Calculated properties

r2SCAN-L run on K2Te in Fm-3m, +1.5% uniaxial strain along [001] finished: cell volume per atom = 45.1 A^3/atom [experiment: unstrained K2Te (Fm-3m): volume = 46.50 Å³/atom (diffraction)]
DFT-PBEsol run on Ba2HfPdO6 in Fm-3m (remark: doubtful) finished: ε(0) = 22.5
DFT-HSE06 run on CdCu2SiSe4 in I-42m finished: calculated minimum direct band gap = 1.531 eV
DFT (LDA) run on In2GaAlSb3As in P1, +2% biaxial strain in the (001) plane, other dimensions held finished: ΔE vs. the undeformed cell = 8.149 meV per atom, mean biaxial stress (tension positive) = 2.126 GPa
DFT-PBEsol run on MgNaBO3 in P-1 finished: ε(0) = 6.8
DFT-HSE06 run on Ta4Sr2Pb3Ba3O18 in P-6 finished: calculated energy band gap = 3.59 eV
PBEsol+DMFT run on NiCu2Co in C2/m finished: largest long-lived d-shell local moment in the paramagnetic state = 0.991 μ_B, largest instantaneous d-shell magnetic moment = 1.645 μ_B, m*/m_band = 2.551
DFT-r2SCAN run on Al3BP3Sb in P3m1 finished: cell volume per atom = 20.2 A^3/atom